Simulation summary

* UWN4 (P4/mmm): revTPSS electronic DOS in a window of about ±0.2 eV centered on the Fermi energy 0.387 states/eV per atom
* SbInF6 (R-3): DFT-LDA (remark: doubtful: it relaxed to a cell whose proportions differ from the given one's by over 8%) softest optical mode frequency at q = 0 (negative if unstable) 21.94 cm⁻¹
* V4Pd4AgAu3 (C2), -1% biaxial strain in the (001) plane: r2SCAN meta-GGA net magnetization 0.54 Bohr magnetons per atom
* Mg2GaAl3O8 (R3m), +2.4% biaxial strain in the (10-10) plane: GW (G₀W₀@r2SCAN) calculated electronic band gap 6.05 eV
* lithium orthoarsenate (Li3AsO4) (P-43n), (001) in-plane biaxial strain of +1.5%: HSE06 hybrid DFT calculated smallest direct gap 5.945 eV, median photon energy of the optical transitions 12.47 eV, elastic strain energy 1.663 meV atom⁻¹, avg. in-plane stress (+ = tension) 2.045 GPa
* NbMoCr2N2 (P4mm): SevenNet-l3i5 (machine-learned potential) elastic modulus C44 34.06 GPa, νH 0.354, longitudinal wave speed cL in a polycrystal 5.828 km/s, vt (polycrystal) 2.767 km/s, Debye temperature from elastic constants 414.4 K
* Ga4AlPN6 (R3), fixed Ga4AlBN6 cell: HLE17 calculated smallest direct gap 2.207 eV
* HfZr2Pd4As4 (Pm), +2.25% uniaxial deformation along [001]: mBEEF (remark: doubtful: the average over energy may be far from the value at the Fermi level itself, and can even change the other way) electronic DOS in a window of about ±0.4 eV centered on the Fermi energy 0.213 states/eV per atom
* Mn2AlPt (P4/mmm): HISS (remark: not the ground state) calculated electronic band gap 0.00 eV
* C6H6N4O2 (P-1), (100) in-plane biaxial strain of +2%: HSE06+BSE binding energy of the lowest zero-momentum exciton 2.320 eV, spectral position of the lowest-energy bright exciton 2.952 eV
* CsCuTlBi (R3m): MACE-MPA-0 (machine-learned potential) (remark: without LO-TO splitting) top zone-centre optical mode 124 cm⁻¹
* ordered In0.6Al0.4P (R3m), (11-20) in-plane biaxial strain of -2%: GW (G₀W₀@PBEsol) calculated smallest direct gap 1.880 eV; vs experimental value: In0.6Al0.4P (alloy, P63mc): band gap = 2.23 eV (nanostructure, 300 K, photoluminescence)